orthorhombic GaInAs₂ (100) surface (Pmn2₁), 8.3 Å film by PET-OMat-S (machine-learned potential) → E_surf 0.5 J/m²
B2 FeTi by MACE-MPA-0 (machine-learned potential) → formation enthalpy -0.4 eV atom⁻¹ [experiment: formation enthalpy -45 kJ/mol (298 K, solution calorimetry in liquid Al)]
H₃OCl, nanosheet by hybrid DFT (HSE06) → electron affinity 1.7 eV
orthorhombic WGeSi (010) surface (Cmcm), 12.1 Å film by DFT (PBE) → nearest-neighbor distance averaged over all atoms 2.605 Å, film thickness t from the outermost nuclear positions 11.28 Å, minimum distance between any two atoms 2.483 Å
trigonal tellurium (0001) surface, 7.9 Å film by DFT (PBEsol) (remark: doubtful) → nearest-neighbor distance averaged over all atoms 2.901 Å
tetragonal hafnia (100) surface, 10.7 Å film by PBE0@PBE → electron affinity 1.0 eV [experiment: HfO2 (phase not stated): electron affinity 2.7 eV]
trigonal Mn₂CaSb₂ (P3̄m1), neutral Ca-on-Sb antisite, under -2.4% of biaxial strain in the (0001) plane (on the ordered crystal's own axes), 30-atom cell, from the pure elements by DFT (LDA) (remark: doubtful: it includes the strain energy of another functional's geometry) → ΔEf 3.4 eV
NiAs-type chromium monotelluride (112̄0) surface (P6₃/mmc), 6.1 Å film by DFT (PBEsol) → E_surf 0.7 J/m²
TaWO4 (Cmmm), (100) surface, 3.5 Å film by DFT (PBEsol) → E_surf 1.4 J/m²
romarchite (tin monoxide), nanosheet, 5 layers by r2SCAN+D3(BJ) → electron affinity 4.0 eV [experiment: SnO (P4/nmm): electron affinity 3.8 eV (printed film about 4 nm thick, UPS)]
orthorhombic GeSi₅ (100) surface (Imm2), 7.8 Å film, hydrogen-capped by DFT (LDA) (remark: doubtful: it includes the strain energy of another functional's geometry) → surface energy referenced to the bulk and molecular H₂ 0.141 J/m²
Cr2SbBr2I (Pmm2), sheet, 2 layers by HSE03 (remark: doubtful: this k-mesh is coarse for a metal) → work function 5.5 eV